Simulation summary

orthorhombic WMo3Se2Te6 (Imm2, #44) ([001], [100] shear strain component = +1.5%) was studied in PBE0 (remark: doubtful: the k-points may have missed a band edge, or a crossing of bands), where its computed band gap equals 1.70 eV.
Within SCAN, monoclinic PtPdSe4 (P21/c, #14) is found to have a computed band gap of 0.30 eV.
Within optB88-vdW, orthorhombic ReFe3Ge8 (C222, #21) is found to have a computed band gap of 0.00 eV.
monoclinic CaHg2ZrS4 (Pc, #7) was studied in HSE06, where its computed band gap equals 1.60 eV.
orthorhombic Fe2PtNi (Pmm2, #25) (-1% isotropic strain within the (010) plane) was studied in LDA, where its computed band gap equals 0.00 eV.
Within PBE+D3, antiperovskite Sr3PbO (remark: doubtful) is found to have a computed band gap of 0.00 eV.
Within vdW-DF-cx, GeSi4C (P3m1) (-2% biaxial strain in the (0001) plane) is found to have a computed band gap of 0.00 eV.
orthorhombic Ga2AlP3 (Imm2, #44) was studied in LDA, where its computed band gap equals 1.46 eV.
Measurements on Ta2O5 (phase not stated) find a band gap of 3.9 eV. Within HSE06@PBE, Ta2O5 (Cmmm) is found to have a computed band gap of 3.97 eV.
Within PBEsol, monoclinic In4GaAs3Sb2 (Cm, #8) (-0.8% isotropic strain within the (010) plane) is found to have a computed band gap of 0.00 eV.
monoclinic nickel(II) metavanadate (C2/m, #12) was studied in LDA, where its computed band gap equals 0.32 eV.
tetragonal NbOF2 (P4/mmm, #123) was studied in SCAN, where its computed band gap equals 0.00 eV.
ZnPb (P-6m2) (on the lattice of CdPb) was studied in PBEsol, where its computed band gap equals 0.00 eV.
monoclinic Al4GaP4Sb (Cm, #8) (-4.5% isotropic strain within the (001) plane) was studied in HSE06@PBE, where its computed band gap equals 0.67 eV.
SnSi5C6 (P3m1) (-0.75% biaxial strain in the (10-10) plane) was studied in HSE06@PBE, where its computed band gap equals 1.71 eV.
cubic IrCuAl (F-43m, #216) was studied in WC, where its computed band gap equals 0.00 eV.
Within HSE06@PBE, trigonal In4GaAlN6 (P3m1, #156) is found to have a computed band gap of 1.35 eV.
As measured, GaN (wurtzite, P63mc) has a band gap of 3.4 eV (at Γ). rock-salt gallium mononitride (Fm-3m, #225) was studied in HSE06@PBE, where its computed band gap equals 1.40 eV.
Within LDA, Si6GeSn5 (P3m1) (-1% biaxial strain in the (0001) plane) is found to have a computed band gap of 0.00 eV.
A 2D sheet of Cd2AsI was studied in rSCAN, where its computed band gap equals 0.58 eV.
orthorhombic ZrTiSi4 (F222, #22) (uniaxially strained by +3% along [001]) was studied in PBE+SOC, where its computed band gap equals 0.00 eV.
Within r²SCAN, tetragonal PrAlGe (I41md, #109) is found to have a computed band gap of 0.00 eV.
Within PBEsol, tetragonal Mg6CdZnO8 (P4/mmm, #123) (uniaxially strained by +2% along [001]) is found to have a computed band gap of 1.09 eV.
monoclinic Hf3TiO8 (P2/m, #10) (at 3 gigapascals) was studied in HSE06, where its computed band gap equals 3.84 eV.
trigonal In3GaSe3S (P3m1, #156) (-4.5% equibiaxial strain in (0001), other strain components zero) was studied in B3LYP, where its computed band gap equals 2.30 eV.
Experiment gives WMoS4 (alloy, P63/mmc) at ambient pressure a band gap of 1.4 eV (photoluminescence at ambient conditions). Within GW (G0W0@PBE), WMoS4 (P-6m2) (at 1.5 GPa) is found to have a computed band gap of 1.08 eV.
In the lab, unstrained NiO (R-3m) shows a band gap of 3.5 eV (4 K, optical reflectivity). rhombohedral nickelous oxide (R-3m, #166) (+1% isotropic strain within the (0001) plane) was studied in BLYP, where its computed band gap equals 0.96 eV.
Within WC, a sheet of MgFeClBr3 is found to have a computed band gap of 0.00 eV.
Within PBE0@PBE, trigonal W4Se7Te (P3m1, #156) (-3% isotropic strain within the (0001) plane) is found to have a computed band gap of 1.84 eV.
When AlN (2H, P63mc) is measured, the band gap is 6.2 eV (300 K). Within rev-vdW-DF2, hexagonal aluminium nitride (P63/mmc, #194) is found to have a computed band gap of 1.81 eV.
Within RPBE, hexagonal TaNbC2 (P-6m2, #187) (+1.5% isotropic strain within the (0001) plane) is found to have a computed band gap of 0.00 eV.
Within LAK, orthorhombic Ga3AsBi2 (Imm2, #44) (fixed Ga3AsSb2 cell) is found to have a computed band gap of 0.00 eV.